{"formula": "LaRu4Bi12", "sg": "Im-3, no. 204", "xc": "r²SCAN", "energy of formation [eV/atom]": -0.10}
{"formula": "Hf2TiN4", "sg": "Fd-3m", "xc": "an optimally tuned hybrid with spin-orbit coupling", "theoretical band gap [eV]": 1.48}
{"formula": "1T-chromium diselenide", "xc": "r²SCAN+rVV10", "theoretical band gap [eV]": 0.00, "experiment": "CrSe2 (1H (trigonal prismatic) monolayer, P63/mmc): band gap = 0.75 eV (monolayer, film, nanostructure, scanning tunneling spectroscopy)"}
{"formula": "MgMn2ReO6", "sg": "R3, no. 146", "xc": "r²SCAN+U", "remark": "the magnetic order is undecided", "largest atomic moment [μB]": 4.06, "magnetisation [T]": 0.00}
{"formula": "GdYb2Mg2", "sg": "I4/mmm, no. 139", "xc": "GGA-PBE", "largest atomic moment [μB]": 7.21, "magnetisation [T]": 0.00, "size of the spin polarisation at Fermi level [%]": 0.0, "lead of parallel spins over the best other order [meV per magnetic atom]": -4}
{"formula": "Li2SrGeTe4", "sg": "I-42m, no. 121", "xc": "HSE", "theoretical band gap [eV]": 0.74}
{"formula": "Ni3Sb2S2", "sg": "R-3c, no. 167", "xc": "r²SCAN", "volume [Å³/atom]": 17.2}
{"formula": "EuGd3C2Cl3", "sg": "P21/m", "xc": "GGA-PBE", "energy of formation [eV/atom]": -1.30}
{"formula": "TlP6Cl", "sg": "Cm, no. 8", "xc": "r²SCAN+rVV10", "volume [Å³/atom]": 23.4}
{"formula": "Fe2In2Cr7S16", "sg": "Pm, no. 6", "xc": "r²SCAN", "volume [Å³/atom]": 19.2}
{"formula": "ZnCoMoCl7", "sg": "Cmc21", "xc": "GGA-PBE", "largest atomic moment [μB]": 2.26, "magnetisation [T]": 0.00}
{"formula": "AlSeBr", "sg": "Pnma, no. 62", "xc": "HSE06+D3", "energy of formation [eV/atom]": -1.09}
{"formula": "TaRu", "sg": "P4/mmm", "xc": "r²SCAN", "shear modulus [GPa]": 80, "Young's modulus [GPa]": 218, "experiment": "Young's modulus = 250 GPa (L1_0)"}
{"formula": "BaMg2P2", "sg": "Pnma, no. 62", "xc": "r²SCAN+rVV10", "volume [Å³/atom]": 24.1}
{"formula": "AgCaYTe3", "sg": "R3m, no. 160", "xc": "r²SCAN", "volume [Å³/atom]": 32.2}
{"formula": "V5P4", "sg": "I4/m, no. 87", "xc": "the learned potential PET-OMATPES, at its own relaxed structure and not DFT's", "volume in a learned potential, at its own relaxed structure [Å³ per atom]": 14.19, "formation energy in a learned potential, at its own relaxed structures [eV per atom]": -0.826, "energy above rivals in a learned potential, at its own relaxed structures [meV per atom]": 82}
{"formula": "Rb2CrCl4 (rubidium tetrachlorochromate(II))", "sg": "I4/mmm, no. 139", "xc": "r²SCAN+U", "remark": "the magnetic order is undecided", "net moment [μB/atom]": 0.57}
{"formula": "Ca2TiReO6", "sg": "P2_1/c, no. 14", "xc": "r²SCAN+U", "volume [Å³/atom]": 11.5}
{"formula": "KCdCrF5", "sg": "Pmmm", "xc": "r²SCAN+U", "energy of formation [eV/atom]": -2.63}
{"formula": "Ba2BiFeO6", "sg": "Fm-3m, no. 225", "case": "transition: Néel", "xc": "r²SCAN+U fit to orders", "Curie-Weiss temperature by the fit to orders [K]": -727, "magnon bandwidth by the fit to orders [meV]": 56, "magnon speed by the fit to orders [km/s]": 34.9}
{"formula": "RbIO3", "sg": "R3m", "xc": "HSE", "theoretical least direct gap [eV]": 3.97, "experiment": "optical gap = 4.0 eV (at an unstated temperature)"}
{"formula": "NaPt3O4", "sg": "Pm-3n, no. 223", "xc": "GGA-PBE", "net moment [μB/atom]": 0.00}
{"formula": "LiVSi2O6 pyroxene", "xc": "GGA-PBE", "shear modulus [GPa]": 64, "Young's modulus [GPa]": 162}
{"formula": "K2PtAs2", "sg": "Cmcm, no. 63", "xc": "optB86b-vdW", "energy of formation [eV/atom]": -0.52}
{"formula": "Mn2BC2", "sg": "I4/mmm, no. 139", "xc": "r²SCAN", "largest atomic moment [μB]": 3.33, "magnetisation [T]": 0.00, "size of the spin polarisation at Fermi level [%]": 0.0, "lead of parallel spins over the best other order [meV per magnetic atom]": -204.5}
{"formula": "MgGa2Te2Cl2", "sg": "P3m1, no. 156", "xc": "HSE", "theoretical least direct gap [eV]": 2.79}
{"formula": "Cs2YInCl6", "sg": "Fm-3m, no. 225", "xc": "r²SCAN", "volume [Å³/atom]": 36.1}
{"formula": "Tl2MgF6", "sg": "Imma", "xc": "r²SCAN", "energy of formation [eV/atom]": -2.59}
{"formula": "Sm3PbC", "sg": "Pm-3m, no. 221", "xc": "r²SCAN", "energy of formation [eV/atom]": -0.62}
{"formula": "RbAgPdF6", "sg": "F-43m", "xc": "r²SCAN+rVV10", "net moment [μB/atom]": 0.00}
{"formula": "LiBe3BO5", "sg": "P1, no. 1", "xc": "GGA-PBEsol", "net moment [μB/atom]": 0.00}
{"formula": "Ag3Cu3Au2S4", "sg": "R-3m, no. 166", "xc": "r²SCANh", "net moment [μB/atom]": 0.00}